Calculated properties

With HSE06 hybrid DFT, we obtain for BaTeF6 in R-3m a theoretical band gap of 5.15 eV.
Calculations on BaNi2TeO6 in P312 with r2SCAN+U yield a magnetic moment of 0.40 μB/atom.
With r2SCAN, from the optical spectrum, we obtain for orthorhombic ReNbTaB in Amm2, #38 (wavelength: 633, thickness: 10) a plasma energy of the free electrons of 3.42 eV.
With G₀W₀@r2SCAN, we obtain for rhombohedral RbBrO3 in R3m, #160 a theoretical excess of the least direct gap over the band gap by G0W0, before the exciton of 0.00 eV.
With r2SCAN meta-GGA, we obtain for monoclinic MnBa2IF5 in C2/m, #12 a formation energy of -3.36 eV/atom.
Calculations on alpha-Li3BO3 with r2SCAN meta-GGA yield a volume of 8.8 Å³/atom. Experiment gives it a volume of 8.74 Å³/atom (diffraction).
Calculations on orthorhombic Pt4La3Ge4 in Immm, #71 with r2SCAN meta-GGA yield a volume of 20.4 Å³/atom.
Calculations on hexagonal NbAgSe2 in P63/mmc, #194 with DFT (PBE) yield a volume of 22.1 Å³/atom.
Calculations on rhombohedral TcFe2ZnO6 in R3, #146 with r2SCAN+U yield a magnetic moment of 0.30 μB/atom.
Calculations on orthorhombic CdNaCsO2 in Pnma, #62 with r2SCAN meta-GGA yield a formation energy of -1.28 eV/atom.
Calculations on trigonal NiMn2SrP2 in P-3m1, #164 with r2SCAN meta-GGA yield a volume of 16.7 Å³/atom.
With r2SCAN meta-GGA, we obtain for trigonal LaNaTe2 in P-3m1, #164 a formation energy of -1.63 eV/atom.
Calculations on monoclinic FeO(OH)·2H2O in P21, #4 with r2SCAN+rVV10 yield a formation energy of -1.18 eV/atom.
With r2SCAN meta-GGA, we obtain for monoclinic FeMnSi2 in P21, #4 a formation energy of -0.29 eV/atom.
Calculations on orthorhombic NaGe3P3 in Pmc21, #26 with DD-RSH-CAM with spin-orbit coupling yield a theoretical band gap of 1.95 eV. Measurements on NaGe3P3 (Pmc21) find an optical gap of 2.06 eV (at an unstated temperature, by diffuse reflectance).
Calculations on BaAl2Si2O8 in P-3 with AFQMC on cohesion (with the RPA's size correction) yield a cohesive energy by AFQMC of 6.43 eV per atom and a share of the cohesive energy that comes from correlation of 28 %.
Calculations on Rb2CuAuBr6 in I4/mmm with r2SCAN+rVV10 yield a volume of 30.2 Å³/atom.
Calculations on tetragonal ZnBi2B2O7 in P-421m, #113 with r2SCAN+rVV10 yield a formation energy of -1.98 eV/atom.
Calculations on orthorhombic TcMnCsF6 in Imma, #74 with r2SCAN meta-GGA yield a density of 4.36 g/cm³, an energy above competing phases of 102 meV/atom and a cohesive energy of 4.37 eV/atom.
With DFT (PBE), we obtain for rhombohedral MnCsF4 in R-3, #148 a magnetic moment of 0.67 μB/atom.
Calculations on tetragonal ReFeO4 in I41md, #109 with a test of r2SCAN+U's magnetic order (no splitting calculated) yield a mean altermagnetic splitting in HSE06 of 0.000 eV.
With r2SCAN meta-GGA, we obtain for K2GeSi in C2/c a density of 2.33 g/cm³, an energy above competing phases of 10 meV/atom and a cohesive energy of 2.77 eV/atom.
With r2SCAN meta-GGA, we obtain for orthorhombic FeCuSeS in Cmm2, #35 a formation energy of -0.45 eV/atom.
With r2SCAN meta-GGA, we obtain for ZnNi2F6 in P42/mnm a density of 4.89 g/cm³, an energy above competing phases of 2 meV/atom and a cohesive energy of 4.15 eV/atom.
With r2SCAN meta-GGA, we obtain for tetragonal Mn4Na3P4 in P4mm, #99 a formation energy of -0.63 eV/atom.
With r2SCAN meta-GGA, we obtain for rhombohedral PON in R32, #155 a density of 2.39 g/cm³, an energy above competing phases of 53 meV/atom and a cohesive energy of 4.90 eV/atom.
Calculations on monoclinic Os2Zr2Si in C2/c, #15 with DFT (PBE) yield a formation energy of -0.48 eV/atom.
Calculations on Tl2SnTe2 in P-3m1 with r2SCAN+rVV10 yield a formation energy of -0.28 eV/atom.
Calculations on monoclinic V2MnO5 in Cc, #9 with r2SCAN+U yield a volume of 10.5 Å³/atom.
With r2SCAN+rVV10, we obtain for GdThC2Br in Cm a formation energy of -0.91 eV/atom.
Calculations on CdIBr in P3m1 with DFT (PBE) yield a formation energy of -0.73 eV/atom.
With r2SCAN+rVV10, we obtain for orthorhombic InSc2Cl3F4 in Immm, #71 a magnetic moment of 0.00 μB/atom.